First-principles data

Crystal; Symmetry; System; expt.; Functional; Remark; Result
Mg4RhPd2Au; R-3m; (11-20) surface, 4.5 Å film; -; PBEsol; -; E_surf 1.20 J m-2
RuRh3; P63/mmc; (0001) surface, 6.5 Å film; -; r2SCAN; doubtful; mean density of states in a window of roughly ±0.2 eV centred on E_F 1.881 states/eV per atom
Ru2CoCuAl4; P4mm; -; -; PET-OMat-S (machine-learned potential); without LO-TO splitting; highest-frequency Γ mode without LO–TO splitting 373 cm-1
ferroelectric lithium tantalate; R3c, No. 161; Ag_Ta, 1 in 14; undoped LiTaO3 (R3c): band gap = 4.7 eV; revM11; doubtful; theoretical maximum bandgap in the neighbourhood of the Fermi energy 8.003 eV
Ba3RuPd4Au4; P2, No. 3; -; -; r2SCAN; -; average nearest-neighbor distance around Ru (CN = 6) 2.807 Å
In3Se2S; C2/m, No. 12; Se_S^0, 36-atom cell, from the pure elements; -; MACE-MPA-0+D3(BJ) (machine-learned potential); -; E_form 0.16 eV
zinc orthotitanate (Zn2TiO4); Imma, No. 74; Ga_Zn (4-fold site), 1 in 8; -; mBJ; doubtful; total spin moment m_s of the cell 1 Bohr magnetons
YAuO2(10-10) surface; P6_3/mmc, No. 194; 12.2 Å film; -; PBEsol; -; theoretical minimum direct band gap 2.510 eV
ScRu6P4; P-6m2, No. 187; H_i^0, 33-atom cell, from the pure elements; -; r2SCAN+SOC; doubtful: it includes the strain energy of another functional's geometry; E_form 0.43 eV
CaMgAu2; R-3m; (11-20) surface, 9.3 Å film; -; r2SCAN; -; work function 3.66 eV
VCo5(0 1 0) surface; Cmmm, No. 65; 10.5 Å film; -; vdW-DF-cx; doubtful: it includes the strain energy of another functional's geometry; E_surf 3.29 J m-2
Pd3S8; R-3; -; -; GAM; -; mean density of states in a window of roughly ±0.4 eV centred on E_F 0.482 states/eV per atom
Mg2AsPO7; Cm, No. 8; V_O^0 (site 2 of 5), 55-atom cell, from the pure elements; -; HSE06; -; E_form 2.77 eV
Rh3NiGa2; P4/mmm; (110) surface, 8.4 Å film; -; HSE06; -; theoretical band gap 0.00 eV
Cu2SiTe3; Cc, No. 9; Sb_Te (site 3 of 3), 1 in 18; -; r2SCAN; -; substitutional energy 0.91 eV
Ga3Al2N2As3; R3m; (11-20) surface, 5.5 Å film; -; PBEsol; -; theoretical band gap 0.53 eV
HgZn2S3(1 1 0) surface; P2_1, No. 4; 7.6 Å film; -; HSE06; -; CBM depth below vacuum 3.82 eV
YScAl2N4(11-20) surface; R3m, No. 160; 6.2 Å film; -; rev-vdW-DF2; doubtful: it includes the strain energy of another functional's geometry; E_surf 2.19 J m-2
Ir2Rh(0 0 1) surface; I4/mmm, No. 139; 11.4 Å film; -; MS0; doubtful: it includes the strain energy of another functional's geometry; E_surf 3.54 J m-2
Cd7S4Se2Te; R3m, No. 160; V_Se^0 (site 2 of 2), 42-atom cell, from the pure elements; -; PBEsol; -; E_form 2.68 eV
MgSbSe2I(1 0 0) surface; C2/m, No. 12; 6.6 Å film; -; LDA; -; CBM depth below vacuum 4.73 eV
TaNbCN; P3m1, No. 156; V_C^0 (site 3 of 3), 48-atom cell; -; r2SCAN; -; mean density of states in a window of roughly ±0.4 eV centred on E_F 0.367 states/eV per atom
strontium selenite (SrSeO3); P2_1/m, No. 11; -; volume = 15.29 Å³/atom (295 K, diffraction); MACE-MPA-0 (machine-learned potential); -; average volume per atom 16.2 Å³/atom
Ta3Au; P4/mmm; (110) surface, 9.5 Å film; -; mBEEF; -; E_surf 2.12 J m-2